First-principles data

| Formula | Space group | System | Functional | Remark | K_0 [GPa] | expt. |
|---|---|---|---|---|---|---|
| Mg2Zr2Sc | I4/mmm | - | GGA-PBEsol | - | 64 | - |
| Ba2CdO3 | I4/mmm | on the lattice of Sr2CdO3 | GGA-PBEsol | - | 144 | - |
| monoclinic Cd3Hg4SSe6 | #8 | - | PET-MAD-S 1.6 (machine-learned potential) | - | 48 | - |
| tetragonal NbRuN | #129 | - | r²SCAN | - | 299 | - |
| tetragonal Ba4SnF10 | #87 | - | PET-MAD-S 1.6 (machine-learned potential) | - | 65 | - |
| orthorhombic Ba2SnWS6 | #31 | - | SevenNet-l3i5 (machine-learned potential) | doubtful: it relaxed to a cell whose proportions differ from the given one's by over 8% | 36 | - |
| tetragonal MnRh2Pb4 | #123 | - | MACE-MPA-0 (machine-learned potential) | not the ground state | 70 | - |
| orthorhombic Ti5Ga | #65 | on the lattice of Ti5Sn | MACE-MPA-0 (machine-learned potential) | - | 89 | - |
| rhombohedral Mg2ScBiO6 | #146 | - | GGA-PBEsol | - | 147 | - |
| cubic neptunium | #229 | - | GGA-PBEsol | - | 210 | Np (Pnma): bulk modulus = 118 GPa (295 K, energy-dispersive X-ray diffraction in a diamond anvil cell to 52 GPa) |
| Cs2GeCl5Br | I4mm | - | PET-MAD-S 1.6 (machine-learned potential) | - | 12 | - |
| tetragonal Ba2Fe2OSe2H2 | #139 | - | CHGNet 0.3.0 (machine-learned potential) | - | 50 | - |
| rhombohedral FrCrS2 | #166 | - | GGA-PBEsol | - | 59 | - |
| Y3Cu2Au | P4/mmm | - | PET-OMat-S (machine-learned potential) | - | 73 | - |
| orthorhombic PbSi4 | #44 | - | r²SCAN | - | 74 | - |
| tetragonal TaCoSi | #111 | - | PET-OMat-S (machine-learned potential) | - | 181 | - |
| tetragonal MgPd5Cd2 | #139 | - | r²SCAN | - | 135 | - |
| Pd2AgCu3 | P4/mmm | - | GGA-PBEsol | - | 166 | - |
| rhombohedral BaAl2HfO6 | #148 | - | GGA-PBEsol | - | 115 | - |
| Zn2Pb2AsP2Sb | P1 | - | PET-MAD-S 1.6 (machine-learned potential) | - | 55 | - |
| monoclinic Zn2TaN3 | #12 | - | SevenNet-0 (machine-learned potential) | - | 191 | - |
| BeAg2SiTe3S | P1 | - | GGA-PBEsol | - | 58 | - |
| hexagonal MoCu5 | #189 | on the lattice of MoPd5 | SevenNet-l3i5 (machine-learned potential) | - | 51 | - |
| trigonal HgZn5Se4Te2 | #157 | - | SevenNet-l3i5 (machine-learned potential) | - | 49 | - |